formula & space group & functional & V/N [Å3/atom] & experiment \\
\hline
Hg₆Cd & P4/mmm, tetragonal & r2SCAN+rVV10 & 25 & - \\
BiInTe & P3̄m1, trigonal & r2SCAN+rVV10 & 37 & - \\
Cu2GeTe2S & Imm2 & DFT (r2SCAN) & 24 & - \\
TbPS₄ & I4₁/acd, tetragonal & hybrid DFT (HSE06) & 23 & volume 22.71 Å³/atom (diffraction) \\